Calculated properties

formula & space group & measured & functional & remark & result \\
\hline
L10 PtHg & - & a = 2.971, c = 3.825 Å (diffraction) & r2SCAN & - & a-axis lattice constant 2.999 Å; c lattice constant 3.917 Å \\
B2 caesium chloride & - & a = 4.12 Å (CsCl type, from d-spacing of (100), powder X-ray diffraction) & r2SCAN & - & a-axis lattice constant 4.149 Å \\
beta-tripotassium hexafluoroaluminate & - & - & optB86b-vdW & - & a-axis lattice constant 13.302 Å; c lattice constant 8.600 Å \\
NGO & #62 & a = 3.841 Å (perovskite, pseudocubic lattice parameter, on the paper's own axes) & vdW-DF-cx & - & a-axis lattice constant 5.539 Å; unit-cell parameter b 7.723 Å; c lattice constant 5.425 Å \\
cubic cobalt diselenide & - & a = 5.859 Å & PBE+U & - & a-axis lattice constant 5.989 Å \\
L21 Cu$_{2}$NiSn & - & a = 5.92 Å (Cu2AlMn type (L21)) & rVV10 & - & a-axis lattice constant 6.113 Å \\
cubic Laves phase ZrZn$_{2}$ & - & a = 7.396 Å (MgCu2 (C15) type, at 35 at.% Zr) & rev-vdW-DF2 & - & a-axis lattice constant 7.345 Å \\
beryllonite (NaBePO4) & P21/c & - & LDA & - & a-axis lattice constant 8.019 Å; unit-cell parameter b 7.683 Å; c lattice constant 16.122 Å; crystallographic angle β 119.77 ° \\
eulytine-type BGO & - & a = 10.527 Å (eulytite type) & r²SCANh & - & a-axis lattice constant 10.527 Å \\
α-MnAs & P63/mmc & a = 3.71, c = 5.69 Å (NiAs type) & revPBE & - & a-axis lattice constant 3.730 Å; c lattice constant 5.559 Å \\
vanadium trichloride & #148 & a = 6.045, c = 17.45 Å (hexagonal, 298 K) & revPBE & it relaxed far from the starting structure & a-axis lattice constant 6.341 Å; c lattice constant 23.744 Å \\
Cs2CdGe3S8 & P212121 & a = 7.419, b = 12.51, c = 17.084 Å (293 K, diffraction, on the paper's own axes) & vdW-DF-cx & - & a-axis lattice constant 7.400 Å; unit-cell parameter b 12.268 Å; c lattice constant 17.079 Å \\
SbF3 & Ama2 & a = 7.26, b = 7.46, c = 4.95 Å (single crystal, single-crystal diffraction, on the paper's own axes) & PBE & - & a-axis lattice constant 7.114 Å; unit-cell parameter b 7.874 Å; c lattice constant 5.252 Å \\
Co2TiSi & Fm-3m & a = 5.744 Å (powder XRD) & r2SCAN & - & a-axis lattice constant 5.722 Å \\
wurtzite-stannite Cu$_{2}$MgSiS$_{4}$ & - & a = 7.563, b = 6.448, c = 6.179 Å (single crystal, single-crystal X-ray diffraction, on the paper's own axes) & HSE06 & - & a-axis lattice constant 7.572 Å; unit-cell parameter b 6.470 Å; c lattice constant 6.198 Å \\
sillenite-type Bi$_{12}$GeO$_{20}$ & - & a = 10.146 Å (body-centred cubic) & PBEsol & - & a-axis lattice constant 10.122 Å \\
NdB6 & Pm-3m & a = 4.126 Å (CaB6 type, single crystal, X-ray diffraction) & vdW-DF-cx & - & a-axis lattice constant 4.126 Å \\
tetragonal CsO2 & I4/mmm & a = 4.477, c = 7.35 Å (diffraction) & BEEF-vdW & - & a-axis lattice constant 4.540 Å; c lattice constant 7.562 Å \\
Th3N4 & R-3m & a = 3.875, c = 27.39 Å (diffraction) & SCAN & - & a-axis lattice constant 3.867 Å; c lattice constant 27.365 Å \\
orthorhombic palladium disulfide & - & a = 5.46, b = 5.541, c = 7.531 Å (diffraction, on the paper's own axes) & RPBE & it relaxed far from the starting structure & a-axis lattice constant 5.531 Å; unit-cell parameter b 5.626 Å; c lattice constant 11.882 Å \\
cubic dimagnesium silicide & - & a = 6.351 Å & LAK & - & a-axis lattice constant 6.314 Å \\
Na2B8O13 & P21/c & - & r²SCAN+rVV10 & - & a-axis lattice constant 8.279 Å; unit-cell parameter b 17.653 Å; c lattice constant 6.453 Å; crystallographic angle β 99.03 ° \\
chalcopyrite AgGaSe2 & I-42d & a = 5.985, c = 10.9 Å (chalcopyrite, 298 K) & optB86b-vdW & - & a-axis lattice constant 6.000 Å; c lattice constant 11.141 Å \\
titanium trisulphide & #11 & a = 4.973, b = 3.405, c = 8.815 Å (powder XRD at room temperature, on the paper's own axes) & PBE0 & - & a-axis lattice constant 5.005 Å; unit-cell parameter b 3.396 Å; c lattice constant 9.498 Å; crystallographic angle β 96.47 ° \\